Calculations on a neutral Ti vacancy in TiO2 (Fd-3m) (24-atom cell) with r2SCANh yield a calculated widest band gap in the vicinity of the Fermi level of 3.158 eV, a calculated occupied-unoccupied gap of 0.000 eV, a total spin magnetic moment of the cell of 4 μ_B and a maximum local spin moment of 0.801 μ_B. In the lab, undoped TiO2 (phase not stated) shows a band gap of 3.2 eV.
With LAK, we obtain for Sc2Ti2O7 (C2/m) a calculated energy gap of 4.3 eV.
Calculations on Ni substituting for Co in Ir3Co3Al2 (P-6m2) (16.7% Ni) with PBEsol (remark: doubtful) yield a total spin magnetic moment of the cell of 8.056 μ_B.
With PBEsol, we obtain for a substitutional Sb impurity at the Sn site in tetragonal stannous fluoride (substitution level 1/8) a substitution energy E_sub of 2.2 eV.
Calculations on a (110) slab of indium phosphide (InP) (12.5-Å-thick slab) with LDA yield an electron affinity (EA) of 4.1 eV. In experiments on it, the electron affinity is 4.4 eV ((110) face, derived from the photoelectric threshold).
Calculations on SnSi2GeO8 (P-1) with PBEsol yield a mean bond length at the Ge site for 6-fold coordination of 1.905 Å.
Calculations on a (10-10)-oriented CaMgS2 surface (#166) (6.7-Å-thick slab) with PBE+D3 yield an ionization potential of 5.1 eV.
With PBE+D3(BJ), we obtain for HfSe4V (#10) a density of states N(E) averaged over approximately EF ± 0.2 eV of 0.456 states/eV per atom, a DOS spin polarization near EF of 70.33 % and a maximum local spin moment of 1.197 μ_B.
With PBEsol, we obtain for a (001)-oriented CrB-type calcium monosilicide surface (3.9-Å-thick slab) an electron work function of 2.8 eV.
With PET-MAD-S 1.6 (machine-learned potential), we obtain for GeSb2SnTe5 (#8) (remark: without LO-TO splitting) a highest phonon wavenumber at q = 0 (without LO–TO splitting) of 146 cm-1.
With PBE, we obtain for a neutral Mo vacancy in MoSi3C4 (P3m1) (32-atom cell) an average nearest-neighbor outward relaxation at the defect site of 0.134 Å and a largest displacement of a host atom of 0.149 Å.
Calculations on a substitutional Pb impurity at the Ga site (site 3 of 5) in AlAs2Ga5P4 (#156) (substitution level 1/15) with PBEsol+D3(BJ) (remark: doubtful: it includes the strain energy of another functional's geometry) yield a substitution energy E_sub of 1.6 eV.
With PBEsol, we obtain for AlGa2N3 (#8) a calculated widest band gap in the vicinity of the Fermi level of 2.424 eV and a calculated occupied-unoccupied gap of 2.424 eV. In experiments on AlGa2N3 (alloy, P63mc), the band gap is 4.09 eV (film, photoluminescence peak).
With PBEsol, we obtain for RbLaS2 (R-3m) an E_f of -1.9 eV/atom.
Calculations on Ga substituting for Si in Si4Ge3C (P-43m) (1 in 16) with PBE yield a substitution energy E_sub of 0.1 eV.
Calculations on a neutral La vacancy in LaSbTe (#129) (24-atom simulation cell) with optB88-vdW (remark: doubtful) yield a density of states N(E) averaged over approximately EF ± 0.4 eV of 0.525 states/eV per atom.
With PBEsol, we obtain for a (100)-oriented Al5V2 surface (#127) (13.4-Å-thick slab) an E_surf of 2.1 J m-2.
Calculations on a free-standing 2D crystal of alpha-molybdenum trichloride (1L) with rev-vdW-DF2 yield a mean NN distance of 2.403 Å, a vertical height h between the lowest and highest atoms of 3.434 Å, a lattice parameter along the a axis of 6.086 Å and a lattice constant b of 9.608 Å.
With PBE+D3(BJ), we obtain for indium monotelluride (InTe) (#194) an E_f of -0.3 eV/atom. In the lab, InTe (I4/mcm) shows a formation enthalpy of -17.2 kcal/mol (298 K).
Calculations on a (110)-oriented slab of ruthenium aluminide (RuAl) (thickness of about 12 Å, with substitution of the outermost Al by Ti) with r2SCAN yield a calculated energy gap of 0.0 eV.
With MACE-MPA-0 (machine-learned potential), we obtain for a substitutional S impurity at the N site (next to 4 Si) in GeN8Si5 (#166) (substitution level 1/16) a substitution energy E_sub of 3.8 eV.
Calculations on HfO8Si2Sn (#1) with r2SCAN+rVV10 yield an effective mass of electrons of 0.88 m_0.
Calculations on AlAs4Ga3 (#8) with PBE yield a calculated smallest valence-to-conduction band gap at the same k-point of 0.474 eV. When Ga0.75Al0.25As (alloy, F-43m) is measured, the band gap is 1.81 eV (film, 300 K, direct, reflectivity).
With PBEsol+D3(BJ), we obtain for aluminum arsenide (AlAs) (remark: doubtful) an ε∞ (isotropic average) of 9.396 and a static refractive index n(0) averaged over directions of 3.065. When it is measured, the electronic permittivity is 8.16 (sphalerite, extrapolated to high frequency) and the refractive index is 3.2 (sphalerite, at 540 nm).